First-principles data

SevenNet-l3i5+D3(BJ) (machine-learned potential) predicts that 4H-zinc monosulfide (P63mc configuration 1 prior to optimization) has a V/N of 19.5 A^3/atom. In the lab, it shows a volume of 19.81 Å³/atom (4-layer polytype, diffraction).
PBE predicts that cubic caesium manganese fluoride [#221] (remark: not the ground state) has a V/N of 16.9 A^3/atom.
PBE gives wurtzite SiGe [#186] (uniaxially strained by +1% along [1-100]) a V/N of 22.1 A^3/atom.
PBEsol gives hcp iridium a V/N of 14.1 A^3/atom. Measurements on Ir (Fm-3m) find a volume of 14.15 Å³/atom (diffraction).
PBE+D3(BJ) gives BAlSb2 [#160] (under biaxial strain of +1% in the (0001) plane) a V/N of 23.7 A^3/atom.
GFN1-xTB (tight binding) gives CoRu7 [#38] (uniaxially strained by +0.5% along [001]) a V/N of 13.6 A^3/atom.
PBE gives SnTi3 [#221] (uniaxially strained by -0.75% along [001]) a V/N of 18.0 A^3/atom.
PET-OMat-S (machine-learned potential) predicts that ZrHfCo4Si4 [#65] (10 GPa) has a V/N of 12.8 A^3/atom.